{"formula": "Ir5Co3Al8", "sg": "Amm2", "case": "-1% biaxial strain in the (100) plane", "xc": "SevenNet-0 (machine-learned potential)", "volume [Å³/atom]": 13}
{"formula": "AgAuHgSiSe4", "sg": "I-4", "xc": "MS2", "calculated band gap [eV]": 0.0}
{"formula": "Zr4RuPt3Si4", "sg": "Pm", "case": "+3% uniaxial strain along [010]", "xc": "DFT (PBE)", "lattice constant a [Å]": 6.576, "lattice constant b [Å]": 4.051, "lattice constant c [Å]": 7.496, "density [g/cm³]": 9.676, "mean distance to the nearest neighbour [Å]": 2.586, "shortest distance from Ru to its first shell of neighbours [Å]": 2.447}
{"formula": "Sn3SSe5", "sg": "P3m1", "xc": "DFT-LDA", "mean electron effective mass [m_e]": 0.26}
{"formula": "CdZn4S4Se", "sg": "R3m", "case": "-2.4% uniaxial strain along [11-20]", "xc": "DFT (PBEsol)", "volume [Å³/atom]": 21}
{"formula": "EuH2", "sg": "Pnma", "case": "+0.75% biaxial strain in the (001) plane", "xc": "SCAN", "net magnetic moment [μB/atom]": 2.3}
{"formula": "CaAgGaSb2", "sg": "P3m1", "case": "+1% biaxial strain in the (10-10) plane", "xc": "SevenNet-0 (machine-learned potential)", "volume [Å³/atom]": 28}
{"formula": "InGaAl2N4", "sg": "P3m1", "case": "+1% biaxial strain in the (0001) plane", "xc": "DFT (PBE)", "hole mass (harmonic mean over directions) [m_e]": 0.654, "energy relative to the unstrained cell [meV/atom]": 2.586, "mean in-plane stress, positive in tension [GPa]": 3.414}
{"formula": "Mn2FePtNi4", "sg": "Pmm2", "case": "+3% biaxial strain in the (010) plane", "xc": "DFT (PBEsol)", "volume [Å³/atom]": 12}
{"formula": "hP12-WB2", "sg": "P6_3/mmc", "case": "at 8 GPa", "xc": "DFT (PBEsol)", "volume [Å³/atom]": 9, "measured": "WB2 (P63/mmc) at ambient pressure: volume = 8.91 Å³/atom (diffraction)"}
{"formula": "Al3As2Sb", "sg": "I-4m2", "case": "+1.5% uniaxial strain along [001], other dimensions held", "xc": "MACE-MPA-0 (machine-learned potential)", "energy relative to the unstrained cell [meV/atom]": 1.620, "uniaxial stress, positive in tension [GPa]": 1.357}
{"formula": "CoPtPd2Si4", "sg": "Pm", "case": "+1.5% uniaxial strain along [001]", "xc": "MACE-MPA-0 (machine-learned potential)", "energy relative to the unstrained cell [meV/atom]": 1.390, "uniaxial stress, positive in tension [GPa]": 2.118}